HSE06 predicts that monoclinic NaBa$_2$Cu$_3$S$_5$ in C2/m has a calculated bandgap of 1.56 eV.

r2SCANh gives TcCd11As24 in C222 a calculated bandgap of 0.26 eV.

r2SCAN predicts that triclinic Y$_6$Bi$_{17}$CrO$_{36}$ in P1 has a calculated bandgap of 1.95 eV.

DD-RSH-CAM with spin-orbit coupling predicts that rhombohedral ordered Mg$_{0.8}$Zn$_{0.2}$Se in R3m has a calculated bandgap of 3.82 eV.

HSE06 predicts that monoclinic Na$_2$Te$_2$O$_5$ in C2/c has a calculated bandgap of 4.24 eV.

HSE06 predicts that rhombohedral TlTbSe$_2$ in R$\bar{3}$m (remark: 4f levels left out) has a calculated bandgap of 1.74 eV.

HSE06 predicts that triclinic Pd$_2$F$_5$ in P$\bar{1}$ has a calculated bandgap of 2.29 eV.

r2SCANh predicts that orthorhombic Cu$_9$Al$_{27}$SbAs$_{17}$Se$_{18}$ in Pmm2 has a calculated bandgap of 1.98 eV.

HSE06 predicts that monoclinic Tl$_2$F$_5$ in C2/c has a calculated bandgap of 0.00 eV.

HSE06 gives monoclinic Cs$_2$Gd$_2$Sb$_2$Se$_9$ in C2/m a calculated bandgap of 1.57 eV.

HSE06 gives Sr2BeN2 in C2/m a calculated bandgap of 1.44 eV.

an optimally tuned hybrid with spin-orbit coupling predicts that orthorhombic LiGe$_2$N$_3$ in Cmc2$_1$ has a calculated bandgap of 4.88 eV. In the lab, it shows a band gap of 4.16 eV.

r2SCAN+U predicts that triclinic BiNiO(AsO$_4$) in P$\bar{1}$ has a calculated bandgap of 3.60 eV.

HSE06 gives monoclinic Sn$_5$Te$_6$ in C2/m a calculated bandgap of 0.00 eV.

HSE06 gives Nb3ZnN in Cmcm a calculated bandgap of 0.00 eV.

r2SCAN gives LaHg3 in P63/mmc a calculated bandgap of 0.00 eV.